Computed values

* VNi14Ga in P4/mmm, point defect H_i×, 32-atom cell, from the pure elements: DFT-r2SCAN (remark: doubtful) formation energy 0.02 eV
* rock-salt zinc(II) oxide, point defect Pt_Zn, 1 in 27: v2-sregTM computed gap between filled and empty levels 0.348 eV
* La4PdAg3 in P4/mmm: SG4 density of states within about 0.4 eV of the Fermi level 1.035 states/eV per atom
* (010)-oriented Sc4FeBi surface in C2/c, 12.4 Å film: DFT-HSE06 computed band gap 0.00 eV
* (010)-oriented BaPdO3 surface in C2/m, 5.6 Å film: HISS computed band gap 3.99 eV
* (10-10)-oriented ScAgSe2 surface in P-3m1, 10.0 Å film: DFT (LDA) computed smallest direct gap 0.743 eV
* SrMnSb2 in P4/nmm, point defect Sn_Sb (8-fold site), 1 in 16: DFT-PBEsol (remark: not the ground state) density of states within about 0.4 eV of the Fermi level 0.745 states/eV per atom, spin polarisation near the Fermi level -13.22 %, net spin moment of the cell 27.4 μB, largest spin moment on one atom 3.399 μB
* Cs2PoAt6 in Fm-3m: DFT-PBEsol electron effective mass 0.15 m_e
* BiTaO4 in P-1, Ru substituting for Bi (site 2 of 2), 1 in 4: DD-RSH-CAM computed widest gap near the Fermi level 3.604 eV, computed gap between filled and empty levels 3.604 eV, net spin moment of the cell 3 μB, largest spin moment on one atom 2.040 μB [experiment: undoped BiTaO4 (P-1): band gap 2.77 eV (powder, UV-visible diffuse reflectance)]
* Ca2ZnO3 in Immm, point defect V_O× (site 1 of 2), 30-atom cell: GW (G₀W₀@r2SCAN) (remark: doubtful) computed widest gap near the Fermi level 2.178 eV
* HfTiSe3Te in Pm, point defect V_Hf×, 24-atom cell: rVV10 (remark: doubtful: the cell, or its vacuum, may be too small for this result) density of states within about 0.4 eV of the Fermi level 0.384 states/eV per atom
* LaYCo2 in C2: vdW-DF-cx density of states within about 0.4 eV of the Fermi level 1.278 states/eV per atom